- MgCu2-type ScAl2, -1.5% uniaxial strain along [111]: GGA-PBE volume per atom 18.0 Å³/atom
- Cd4Pb2S3Se3 (space group P3m1, No. 156): r²SCAN volume per atom 30.2 Å³/atom
- SnSi5 (space group P-3m1, No. 164): GGA-PBEsol volume per atom 22.1 Å³/atom
- TaNb3N4 (space group P-6m2, No. 187), +0.75% biaxial strain in the (0001) plane: PET-OMAD-S (machine-learned potential) volume per atom 10.8 Å³/atom
- alpha-titanium: GFN1-xTB (tight binding) volume per atom 18.3 Å³/atom; vs experiment: volume = 17.66 Å³/atom (diffraction)
- BaPbHf2O6 (space group Pmm2, No. 25): SevenNet-l3i5 (machine-learned potential) volume per atom 14.7 Å³/atom
- RhCu2Al6 (space group C2/m), at 5 GPa: PET-OMat-S (machine-learned potential) volume per atom 15.8 Å³/atom
- perovskite barium zirconium sulfide (space group Pnma, No. 62), +2% biaxial strain in the (100) plane: PET-OMAD-S (machine-learned potential) volume per atom 24.1 Å³/atom
- In2GaPAs2 (space group P3m1, No. 156): GGA-PBE volume per atom 26.6 Å³/atom
- Pd2Si (space group P-62m), at 5 GPa: r²SCAN volume per atom 13.8 Å³/atom; vs experiment: Pd2Si (P-62m) at ambient pressure: volume = 13.94 Å³/atom (diffraction)
- In2GaAlSe6 (space group Cm, No. 8): MACE-MPA-0+D3(BJ) (machine-learned potential) volume per atom 24.3 Å³/atom
- hexagonal potassium bismuthide (space group P6_3/mmc, No. 194): GGA-PBE volume per atom 46.4 Å³/atom; vs experiment: volume = 45.17 Å³/atom (diffraction)